First-principles data

HSE06 predicts that a (110)-oriented surface of tetragonal V8Au (space group No. 139) (slab thickness = 12.5 Å) has a work function of 4.6 eV. SCAN+rVV10 gives the (100) surface of PtPd6Au2 (space group C2/m) (8.3 Å film) a work function of 5.2 eV. PBEsol predicts that a (111) film of CmPd3 (about 7 Å thick, with Zr for the outermost Cm) has a work function of 4.9 eV. HISS gives a (100)-oriented surface of tetragonal CaPtPdGa2 (space group No. 129) (slab thickness = 6.1 Å) a work function of 3.7 eV. r²SCAN+SOC gives the (110) surface of Sc2PtPd (space group Fm-3m) (11.5 Å film) a work function of 3.6 eV. r²SCAN gives a neutral Zn-site vacancy (V(Zn)) (site 2 of 2) in a sheet of Zn2In2S5 (36 atoms/cell) (remark: doubtful) a work function of 6.9 eV. r²SCAN gives a (100)-oriented surface of tetragonal ScNi2P2 (space group No. 139) (slab thickness = 5.6 Å) a work function of 4.4 eV. r²SCAN gives a sheet of PtTa2Se6 a work function of 5.1 eV. r²SCAN predicts that a (010)-oriented surface of orthorhombic Mn2Fe3Al3 (space group No. 71) (slab thickness = 3.9 Å) (remark: doubtful) has a work function of 4.7 eV. HSE06 gives the (0001) surface of RhPd (space group P-3m1) (8.9 Å film) a work function of 5.2 eV. PBEsol predicts that a (11-20)-oriented surface of rhombohedral CoPt3 (space group No. 166) (slab thickness = 4.1 Å) has a work function of 5.1 eV. LDA predicts that the (110) surface of Co3Cu (space group P4/mmm) (8.7 Å film) has a work function of 5.0 eV. PBEsol+D3(BJ) gives Bi substituting for Sn in a sheet of Sn2GeS2Se4 (7.14% Bi) (remark: doubtful) a work function of 6.0 eV. LDA gives a (110)-oriented surface of monoclinic Pd7Al3 (space group No. 12) (slab thickness = 15.4 Å) a work function of 4.9 eV. r²SCAN gives the (100) surface of PtPd2Ag6 (space group C2/m) (16.9 Å film) a work function of 4.3 eV. HSE06 gives the (110) surface of RhZnSb (space group F-43m) (4.3 Å film) a work function of 4.5 eV. HISS predicts that a (100)-oriented slab of Ru4Ni3 (thickness ≈ 8 Å, indexed as {221} in the underlying cubic cell, Fe substituted for the outermost Ru) (remark: doubtful) has a work function of 4.0 eV. PBEsol predicts that a (010)-oriented surface of monoclinic Sc3In2Se6 (space group No. 12) (slab thickness = 5.8 Å) has a work function of 4.9 eV. vdW-DF-cx predicts that a (010)-oriented surface of monoclinic Y3CoTe (space group No. 11) (slab thickness = 5.8 Å) has a work function of 2.2 eV. HISS gives a (110)-oriented surface of tetragonal TaNbMoMn (space group No. 99) (slab thickness = 13.2 Å) (remark: doubtful: the cells may be in different spin or electronic states, so their differences needn't come from the stated change) a work function of 4.7 eV. PBEsol gives a (110)-oriented surface of monoclinic Pd2NiAu3Sn6 (space group No. 12) (slab thickness = 8.1 Å) a work function of 4.5 eV. PBEsol predicts that the (110) surface of ScIrCoSn (space group F-43m) (8.9 Å film) has a work function of 4.1 eV. HSE06 predicts that the (001) surface of Pt2AuAg8 (space group C2/m) (12.2 Å film) has a work function of 4.4 eV. r²SCAN+SOC predicts that a (010)-oriented surface of monoclinic SrZnSn2 (space group No. 11) (slab thickness = 9.0 Å) has a work function of 3.8 eV. HSEsol predicts that a (11-20)-oriented surface of rhombohedral PdNiCu2 (space group No. 166) (slab thickness = 6.5 Å) (remark: doubtful) has a work function of 4.4 eV. PBEsol predicts that a (111)-oriented surface of cubic Ni6In2N (space group No. 225) (slab thickness = 17.3 Å) has a work function of 4.9 eV. Measurements on Y2C (R-3m) find a work function of 2.9 eV (polycrystal, photoelectron spectroscopy). WC predicts that a (10-11)-oriented surface of anti-CdCl2-type Y2C (slab thickness = 6.1 Å) has a work function of 1.7 eV. PBEsol gives a (100)-oriented slab of PtPdZn4 (film thickness ~8 Å, plane indexed on the ordered lattice, Cd replacing the outermost Zn atoms) a work function of 3.8 eV. r²SCAN predicts that the (110) surface of Y5AsSb4 (space group I4/mmm) (12.1 Å film) has a work function of 4.0 eV. r²SCAN+D3(BJ) gives a (10-11)-oriented surface of rhombohedral Zr3O2 (space group No. 167) (slab thickness = 9.2 Å) a work function of 2.9 eV. HSE06 gives the (010) surface of Ag3GaAl2 (space group Pmmn) (13.1 Å film) a work function of 4.1 eV. PBEsol gives a (11-20)-oriented surface of rhombohedral Sc2SiSe (space group No. 166) (slab thickness = 11.3 Å) a work function of 4.0 eV.